We ran r2SCAN on AgNa4Cl5 in Immm and found that its volume per atom is 22 Å3/atom. When CuSnBi in P-43m is calculated with MACE-MPA-0 (machine-learned potential), the volume per atom is 25 Å3/atom. We ran r2SCAN on TiW2TaC4 in C2/m and found that its volume per atom is 11 Å3/atom. When V2Ti2O7 in Fd-3m is calculated with PBEsol, the volume per atom is 10 Å3/atom. When silver tantalate (AgTaO3) in C2/m is calculated with PBEsol, the volume per atom is 13 Å3/atom. Experimentally, AgTaO3 (R3c) has a volume of 12.10 Å³/atom (diffraction). We ran PET-OMat-S (machine-learned potential) on YMn3Ni2 in P6/mmm (remark: not the ground state) and found that its volume per atom is 15 Å3/atom. When Co2Pt4AuNi in P4mm is calculated with r2SCAN, the volume per atom is 14 Å3/atom. When ordered In0.2Al0.8As0.8Sb0.2 in R3m ((0001)-plane biaxial strain: -0.5%) is calculated with HSE06, the volume per atom is 25 Å3/atom. We ran CHGNet 0.3.0 (machine-learned potential) on UFe3B2 in P6/mmm ((0001)-plane biaxial strain: +1.5%) and found that its volume per atom is 11 Å3/atom. Experiment gives unstrained UFe3B2 (P6/mmm) a volume of 11.04 Å³/atom (diffraction). When RbMg2Zn2As3 in P-4m2 is calculated with AM05, the volume per atom is 24 Å3/atom. We ran TM on RbNaSc2S4 in P-6m2 and found that its volume per atom is 22 Å3/atom. When Ba2GaNbO6 in P4/mmm ([100] axis strained uniaxially by -0.8%) is calculated with MACE-MPA-0 (machine-learned potential), the volume per atom is 14 Å3/atom. We ran PET-OMat-S (machine-learned potential) on Cu3As2O8 in P-1 (remark: not the ground state) and found that its volume per atom is 13 Å3/atom. When Cu3As2O8 (P21/c) is measured, the volume is 11.37 Å³/atom (diffraction). We ran SevenNet-0 (machine-learned potential) on FePd8 in I4/mmm and found that its volume per atom is 15 Å3/atom. When YLu2TaO7 in Cmcm ((001)-plane biaxial strain: +0.75%) is calculated with HSE06, the volume per atom is 13 Å3/atom. When antiperovskite Sr3SnO in Pm-3m is calculated with PBEsol, the volume per atom is 27 Å3/atom. We ran PBEsol on ordered In0.6Ga0.4P0.4As0.6 in Imm2 and found that its volume per atom is 25 Å3/atom. When tin(IV) selenide (SnSe2) in R-3m is calculated with rev-vdW-DF2, the volume per atom is 27 Å3/atom. Experimentally, SnSe2 (P-3m1) has a volume of 25.73 Å³/atom (diffraction). We ran MACE-MPA-0 (machine-learned potential) on half-Heusler ErNiSb in F-43m and found that its volume per atom is 21 Å3/atom. In experiments on it, the volume is 20.55 Å³/atom (diffraction). We ran PBEsol on lithium ruthenate (Li2RuO3) in C2/m (C2 configuration, 50% heteroatomic pairs) and found that its volume per atom is 8 Å3/atom. We ran LDA+SOC on Sc3Hf2TaIr6 in Cmmm and found that its volume per atom is 16 Å3/atom. We ran GFN1-xTB (tight binding) on MgPb3Se2Te2 in R3m (-1% biaxial strain in the (10-10) plane) and found that its volume per atom is 26 Å3/atom. We ran r2SCAN-L on chromium trichloride (CrCl3) in Pm-3m and found that its volume per atom is 20 Å3/atom. Measurements on CrCl3 (P3212) find a volume of 22.60 Å³/atom (diffraction). We ran r2SCAN on Fe2PdB2 in P4/mbm (remark: doubtful) and found that its volume per atom is 10 Å3/atom. When iridium(IV) selenide (IrSe2) in Pa-3 is calculated with PBEsol, the volume per atom is 18 Å3/atom. In experiments on IrSe2 (Pnma), the volume is 19.35 Å³/atom (diffraction). When HgSnSeTe in P63mc (at 1.5 GPa) is calculated with LDA, the volume per atom is 29 Å3/atom. We ran PET-OMAD-S+D3(BJ) (machine-learned potential) on Bi2S2Se in Pnnm and found that its volume per atom is 28 Å3/atom. When NbAgSi2 in P4/nmm is calculated with PET-OMat-S (machine-learned potential), the volume per atom is 16 Å3/atom. When ordered YPt5In1.5Ga0.5 in Amm2 is calculated with r2SCAN, the volume per atom is 17 Å3/atom. When Ag12Al5Ga in P-62m is calculated with r2SCAN, the volume per atom is 16 Å3/atom. We ran MS-B86bl on YAu2GaAl in P4/nmm and found that its volume per atom is 20 Å3/atom. We ran PBEsol on Sc2InB2N5 in P-1 and found that its volume per atom is 11 Å3/atom.